When ordered Ga$_{1.5}$Al$_{0.5}$NAs in No. 35 (+1% biaxial strain parallel to (001)) is calculated with DFT (PBEsol), the density of states within about 0.2 eV of the Fermi level is 0.118 states/eV per atom, the energy relative to the unstrained cell is 1.179 meV/atom and the mean in-plane stress, positive in tension is 1.336 GPa. We ran DFT (PBE) on rock salt MnO in No. 225 (remark: not the ground state; doubtful) and found that its largest spin moment on one atom is 4.061 μB. Experimentally, it has an ordered moment of 5 μB (for Mn, neutron diffraction). We ran DFT (PBEsol) on PbZrO$_{2}$Se in No. 123 (remark: without LO-TO splitting) and found that its highest zone-center phonon is 411 cm⁻¹. When L12-ordered PtFe$_{3}$ is calculated with DFT (PBE), the density of states within about 0.2 eV of the Fermi level is 1.053 states/eV per atom, the mean Fermi velocity is 2.972 10⁵ m/s, the spin polarisation near the Fermi level is -67.46 % and the largest spin moment on one atom is 2.767 μB. Measurements on it find an ordered moment of 2.7 μB (for Fe). We ran DFT (PBEsol) on ordered In$_{0.2}$Ga$_{0.6}$Al$_{0.2}$As in No. 44 (Imm2 configuration, 40% heteroatomic pairs) and found that its lattice constant a is 4.063 Å, its lattice constant b is 4.063 Å, its lattice constant c is 28.82 Å, its density is 5.065 g/cm³ and its mean distance to the nearest neighbour is 2.476 Å. We ran HSE06@PBE on a 2D form of GeSb$_{2}$Te$_{4}$ (+0.75% in-plane biaxial strain) (remark: doubtful) and found that its electron affinity is 4.6 eV. When ordered Hf$_{0.5}$Zr$_{0.5}$Cl$_{4}$ in No. 3 (+2% biaxial strain parallel to (100)) is calculated with r2SCAN meta-GGA (remark: doubtful), the hole mass (harmonic mean over directions) is 2.132 m_e. When ordered Al$_{0.75}$Ga$_{0.25}$P in No. 8 (under uniaxial strain of +2.4% in the [010] direction) is calculated with DFT (PBEsol), the lattice constant a is 14.25 Å, the lattice constant b is 3.949 Å, the lattice constant c is 6.617 Å, the density is 2.765 g/cm³, the mean distance to the nearest neighbour is 2.364 Å and the shortest distance from Al to its first shell of neighbours is 2.363 Å. When ordered Ba$_{0.5}$Sr$_{0.5}$TiO$_{3}$ in No. 123 (-0.75% biaxial strain parallel to (001)) is calculated with DFT-LDA, the lattice constant a is 5.488 Å, the lattice constant c is 3.922 Å, the density is 5.858 g/cm³, the mean distance to the nearest neighbour is 2.104 Å, the shortest distance from Sr to its first shell of neighbours is 2.736 Å and the longest distance from Sr to its first shell of neighbours is 2.744 Å. We ran SevenNet-l3i5 (machine-learned potential) on TiInO$_{3}$ (titanium indium oxide) in No. 161 and found that its lowest optical phonon at the zone centre (negative if imaginary) is -145.5 cm⁻¹. We ran DFT-LDA on EuPbTi$_{2}$O$_{6}$ (europium lead titanium oxide) in No. 121 and found that its formation energy is -3.1 eV per atom. We ran Tersoff (force field) on ordered Si$_{0.5}$Ge$_{0.5}$ in No. 8 and found that its energy relative to the Pmma order is -0.239 meV/atom. We ran SevenNet-l3i5 (machine-learned potential) on InAl$_{2}$Sb$_{3}$ (indium aluminum antimonide) in No. 156 (+1% axial strain along [0001] at fixed cross-section) (remark: without LO-TO splitting) and found that its highest zone-center phonon is 262 cm⁻¹. We ran RPBE on Ga$_{6}$PAs$_{2}$Sb$_{3}$ in No. 6 (lattice fixed to that of In$_{6}$PAs$_{2}$Sb$_{3}$) and found that its density of states within about 0.4 eV of the Fermi level is 0.077 states/eV per atom. When the Al-Co compound AlCo in No. 221 (lattice fixed to that of HfCo) is calculated with r2SCAN meta-GGA, the density of states within about 0.2 eV of the Fermi level is 1.005 states/eV per atom, the mean Fermi velocity is 3.429 10⁵ m/s, the spin polarisation near the Fermi level is -67.13 % and the largest spin moment on one atom is 1.363 μB. We ran PET-MAD-S 1.6 (machine-learned potential) on the Ag-Au-Cu-Sn compound Ag$_{3}$AuCu$_{2}$Sn$_{2}$ in No. 6 and found that its lowest optical phonon at the zone centre (negative if imaginary) is 26.25 cm⁻¹.